With r²SCAN+rVV10, we obtain for NaCuSc2S4 in Cmcm, no. 63 a volume of 18.7 Å³/atom.
Calculations on CsSn2Cl5 in I4/mcm, no. 140 with DFT-PBE yield a volume of 33.1 Å³/atom. In experiments on CsSn2Cl5 (I4/mcm), the volume is 30.91 Å³/atom (diffraction).
With r²SCAN+U, we obtain for Mg6FeO8 in Fm-3m, no. 225 a volume of 9.7 Å³/atom.
With DFT (r2SCAN), we obtain for Ti3NiB3 in Cmcm, no. 63 a volume of 10.5 Å³/atom.
With DFT (r2SCAN), we obtain for Na2PtO2F2 in Pbam a volume of 11.9 Å³/atom.
With DFT-PBEsol, we obtain for KV2F6 in P4/mmm a volume of 14.0 Å³/atom.
Calculations on LiRh8 in P-3m1, no. 164 (spin-paired calculation) with DFT (r2SCAN) yield a volume of 13.7 Å³/atom.
With DFT (r2SCAN), we obtain for YOI in P4/nmm, no. 129 a volume of 24.7 Å³/atom.
With DFT (r2SCAN), we obtain for Ca7Zr3Sb2O18 in P3, no. 143 a volume of 13.2 Å³/atom.
With r²SCAN+rVV10, we obtain for Te2Br in Cm a volume of 34.4 Å³/atom. As measured, Te2Br (Pnma) has a volume of 31.98 Å³/atom (diffraction).
Calculations on CsCaCl3 in P63/mmc, no. 194 with r²SCAN+rVV10 yield a volume of 31.4 Å³/atom.
With hybrid DFT (HSE06), we obtain for La2SbO2 in I4/mmm, no. 139 a volume of 22.9 Å³/atom.
With r²SCAN+U, we obtain for Bi2FeAlO6 in R3, no. 146 a volume of 11.9 Å³/atom.
Calculations on Lu2Co2AlSi3 in Cm, no. 8 with DFT (r2SCAN) yield a volume of 15.2 Å³/atom.
With hybrid DFT (HSE06), we obtain for KBaYF6 in P-6, no. 174 a volume of 15.2 Å³/atom.
Calculations on Ba4Cu3MnO12 in Im-3m with DFT (r2SCAN) yield a volume of 12.3 Å³/atom.
With DFT-PBE, we obtain for Sc3Al8Si in P4/mmm, no. 123 a volume of 17.0 Å³/atom.
With r²SCANh, we obtain for defect chalcopyrite ZnGa2Se4 a volume of 24.1 Å³/atom.
With DFT (LDA), we obtain for KYbO2 in P63/mmc, no. 194 a volume of 14.5 Å³/atom.
Calculations on Tl2Ag2HfSe4 in C222, no. 21 with r²SCAN+rVV10 yield a volume of 27.9 Å³/atom.
With hybrid DFT (HSE06), we obtain for LuHfNbO6 in Pc, no. 7 a volume of 11.7 Å³/atom.
With DFT (r2SCAN), we obtain for LuFeGa in Ama2 a volume of 17.0 Å³/atom.
With DFT-PBE, we obtain for Ta2IrB2 in P4/mbm, no. 127 a volume of 12.1 Å³/atom.
With DFT-PBEsol, we obtain for NaAlO2 in Pna21 a volume of 12.4 Å³/atom.